Simulation summary

CeCoSi2 [Cmcm]
functional: DFT (r2SCAN)
remark: the magnetic order is undecided
largest local moment: 0.35 μB
volume magnetization μ_0M: 0.00 T
absolute spin polarisation at the Fermi level: 0.0 %
energetic preference for ferromagnetism over the lowest-lying alternative ordering: -2 meV per magnetic atom

A15 trichromium silicide
functional: DFT (r2SCAN)
largest local moment: 1.01 μB
volume magnetization μ_0M: 0.00 T
absolute spin polarisation at the Fermi level: 0.0 %
energetic preference for ferromagnetism over the lowest-lying alternative ordering: -8 meV per magnetic atom

L11 CoPt
functional: DFT (r2SCAN)
largest local moment: 2.09 μB
volume magnetization μ_0M: 0.98 T
absolute spin polarisation at the Fermi level: 63 %
energetic preference for ferromagnetism over the lowest-lying alternative ordering: 110 meV per magnetic atom
measured: CoPt (L1_0, P4/mmm): saturation magnetisation = 1.01 T (298 K); CoPt (P4/mmm): ordered moment = 1.7 μB (for Co, on a powder)

CeCoGe2 [Cmcm]
functional: DFT (r2SCAN)
largest local moment: 0.84 μB
volume magnetization μ_0M: 0.00 T
absolute spin polarisation at the Fermi level: 0.0 %
energetic preference for ferromagnetism over the lowest-lying alternative ordering: -16 meV per magnetic atom

RbCeTe2 [R-3m]
functional: DFT (r2SCAN)
largest local moment: 1.05 μB
volume magnetization μ_0M: 0.00 T
energetic preference for ferromagnetism over the lowest-lying alternative ordering: -1 meV per magnetic atom

antiperovskite Ce3SnN
functional: DFT (r2SCAN)
remark: the magnetic order is undecided
largest local moment: 0.84 μB
volume magnetization μ_0M: 0.00 T
absolute spin polarisation at the Fermi level: 0.0 %
energetic preference for ferromagnetism over the lowest-lying alternative ordering: -3 meV per magnetic atom